[DFT-HSE06] ordered Ge0.375Si0.625 (space group R3m), ε_[0001] = -0.8%, uniaxial: mean atomic volume = 21.0 Å^3/atom
[r²SCAN+SOC] Y6InSnC2 (space group Fm-3m): mean atomic volume = 23.5 Å^3/atom
[EAM (force field)] PdAu3 (space group Imm2): mean atomic volume = 16.4 Å^3/atom
[DFT-PBEsol] CsCdInBr2Cl4 (space group C2): calculated Eg = 3.23 eV
[DFT-HSE06] HfSnO4 (space group P-421m): calculated min. direct gap = 4.415 eV
[r²SCAN+rVV10] BaPbLu4O8 (space group Amm2): mean atomic volume = 14.6 Å^3/atom
[DFT-PBEsol] ordered Sn0.25Si0.75 (space group P-4m2): mean atomic volume = 23.2 Å^3/atom
[DFT (LDA)] HgO (space group P3221), ε_[0001] = +1.6%, uniaxial: minimum optical phonon frequency ω_min at the Γ point (imaginary modes negative) = 34.77 cm⁻¹
[DFT-HSE06] Sc2RuNi (space group P4/mmm) (remark: without LO-TO splitting): ω_max(Γ) = 320 cm⁻¹
[r²SCANh] RbCa3ZnPAs2 (space group Pmm2): calculated min. direct gap = 0.925 eV
[DFT-r2SCAN] V2Mn3Si (space group R-3m) (remark: doubtful): DOS within ~0.2 eV of EF = 0.700 states/eV per atom, spin polarization near the Fermi level = 0.01 %, largest local spin magnetic moment μ_spin = 2.442 μB
[OFR2] C40 TaSi2: mean atomic volume = 14.3 Å^3/atom [experiment: volume 14.47 Å³/atom (diffraction)]
[DFT-HSE06] LiAg4F5 (space group I4/m): calculated min. direct gap = 1.693 eV
[r²SCAN+D3(BJ)] PdPtSn2S8 (space group P-1), +1.2% (100) biaxial strain: mean atomic volume = 21.0 Å^3/atom
[PET-OMat-S (machine-learned potential)] Sc2Ir3Zn (space group P-3m1): formation energy = -0.75 eV atom⁻¹
[DFT-HSE06] CsSrH2F (space group P4/mmm), at 1 gigapascals: mean atomic volume = 21.9 Å^3/atom